Computed values

PBEsol+D3(BJ) gives CuInC2O6 (R-3) a volume per atom of 10.2 Å^3/atom.
GGA-PBEsol predicts that zinc-blende GaN (F-43m) has a volume per atom of 11.4 Å^3/atom. In experiments on GaN (P63mc), the volume is 11.52 Å³/atom (diffraction).
GGA-PBEsol gives orthorhombic dicobalt phosphide (biaxially strained by -1.2% in the (100) plane) a volume per atom of 10.1 Å^3/atom. In the lab, unstrained Co2P (Pnma) shows a volume of 10.92 Å³/atom (diffraction).
PET-OMat-S (machine-learned potential) predicts that CoNi3Ge2Si2 (Pm) (biaxially strained by +2.25% in the (001) plane) has a volume per atom of 13.0 Å^3/atom.
GGA-PBE gives YTaFe4 (P-6m2) (ferromagnetic configuration) a volume per atom of 14.5 Å^3/atom.
r²SCAN gives CaWO3 (Pm-3m) a volume per atom of 12.3 Å^3/atom.
CHGNet 0.3.0 (machine-learned potential) predicts that HfTiTaN3 (P-3m1) (+1.5% biaxial strain in the (0001) plane) has a volume per atom of 10.8 Å^3/atom.
PET-OMat-S+D3(BJ) (machine-learned potential) gives hexagonal molybdenum disilicide a volume per atom of 13.1 Å^3/atom. As measured, MoSi2 (I4/mmm) has a volume of 13.42 Å³/atom (diffraction).
LDA predicts that NbMoS4 (P2/m) has a volume per atom of 17.6 Å^3/atom.
GGA-PBEsol gives Ga2NP (R-3m) a volume per atom of 12.8 Å^3/atom.
WC predicts that BeCd2HgS4 (Pmm2) has a volume per atom of 21.8 Å^3/atom.
LDA predicts that AlBP2 (P3m1) has a volume per atom of 15.4 Å^3/atom.
GGA-PBEsol predicts that SnSi3C2Ge2 (Pmm2) (biaxially strained by +0.8% in the (001) plane) has a volume per atom of 16.5 Å^3/atom.
GGA-PBEsol gives CdZnGe4O10 (Amm2) (biaxially strained by -2.4% in the (001) plane) a volume per atom of 11.1 Å^3/atom.
GGA-PBEsol gives CdZn4Se5 (R3m) (biaxially strained by -0.5% in the (0001) plane) a volume per atom of 23.3 Å^3/atom.
GGA-PBEsol gives fluorite calcium fluoride a volume per atom of 13.3 Å^3/atom. Experiment gives it a volume of 13.59 Å³/atom (298 K, diffraction).